Within r2SCAN, a (30-32) slab of TbRhSn in P-62m, hexagonal is found to have a work function Φ of 3.85 eV. Within r2SCAN, a (1 0 1) slab of Fe3Pd2 in I4/mmm, tetragonal is found to have a surface energy of 2.01 J/m^2. ScGaN2 in Pna21, orthorhombic was studied in HSE06, where its cell volume per atom equals 12.7 Å³/atom. Within r2SCAN+rVV10, a (1 0 1) slab of AgCd2GaSe4 in I-42m, tetragonal is found to have a surface energy of 0.52 J/m^2. Within r2SCAN, HfTiO4 in P21212, orthorhombic is found to have a cell volume per atom of 11.2 Å³/atom. LiLaBi2 in P4/nmm, tetragonal was studied in r2SCAN+rVV10, where its bulk modulus equals 45 GPa. Within r2SCAN, spinel-type HgAl2Se4 is found to have a cell volume per atom of 23.1 Å³/atom. When HgAl2Se4 (I-4) is measured, the volume is 24.99 Å³/atom (diffraction). Within r2SCAN, the (110) surface of MgAg2Cd in Fm-3m (slab: large) is found to have a r²SCAN adsorption energy of H of -0.045 eV, an adsorption energy of CO calculated with the r²SCAN functional of -0.42 eV and a ΔE(H*) − ΔE(CO*) computed with r2SCAN of 0.37 eV. Within GW (G0W0@r2SCAN), Cd2In2S5 in R3m, rhombohedral (start: r²SCAN) is found to have a calculated bandgap of 1.44 eV. Within r2SCAN, UPt2Ga in P63/mmc, hexagonal is found to have a G of 49 GPa and a Young's modulus of 133 GPa. Within r2SCAN+rVV10, Cd8Zn23MnTe32 in P-42m, tetragonal (remark: the magnetic order is undecided) is found to have a net magnetic moment μ of 0.08 μB/atom. Within r2SCAN, a (10-17) slab of Ti13Co8Al9 in R3m, rhombohedral is found to have a surface energy of 2.36 J/m^2. Within r2SCAN, ScNbNi2Sn2 in R3m is found to have a density of 7.48 g/cc, an energy relative to competing phases of -105 meV atom⁻¹ and a cohesion energy of 4.96 eV/atom. Nb3Ni2Si in Fd-3m was studied in RPBE (remark: +1.76 eV and +2.39 eV on other faces), where its RPBE adsorption energy of H relative to that of CO equals 2.37 eV. Within r2SCAN+rVV10, LaBiS3 in Pnma, orthorhombic is found to have a cell volume per atom of 25.3 Å³/atom. Within r2SCAN, TiTa2B2 in P4/mbm, tetragonal is found to have a ΔE_f of -0.73 eV/atom. LaPt2Al2 in Cmme, orthorhombic (spin-unpolarized) was studied in r2SCAN, where its ΔE_f equals -1.21 eV/atom. Sc3SiTe2 in P-3m1, trigonal was studied in r2SCAN+rVV10, where its calculated bandgap equals 0.00 eV. A (1 1 1) slab of olivine-type Er2ZnS4 was studied in r2SCAN+rVV10, where its surface energy equals 0.88 J/m^2. Within r2SCAN, a (1 1 1) slab of Sr3Au4Al4 in I-43m, cubic is found to have a surface energy of 0.88 J/m^2. Within r2SCAN, Va_Zn^{0} in ZnWN2 in P63/mmc, hexagonal is found to have a vacancy-induced change in total magnetic moment of 0.00 μB. Within r2SCAN+rVV10, CaRhBi2 in P4/nmm, tetragonal is found to have a G of 27 GPa and a Young's modulus of 68 GPa. Within r2SCAN+rVV10, NiHfBr6 in P-31c, trigonal is found to have a calculated bandgap of 2.27 eV. Within r2SCAN, TiPdGe in Pnma is found to have an area-averaged γ of the equilibrium crystal shape (ECS) of 1.73 J/m^2, a Wulff area ratio A_{hkl}/A_total for the dominant form of 30 %, a flatness of the equilibrium crystal shape of 1.07, an elongation of the equilibrium crystal shape of 1.06, a degree of sphericity of the equilibrium crystal habit of 0.94 and a formation energy of a 5 nm nanoparticle of -0.521 eV/atom.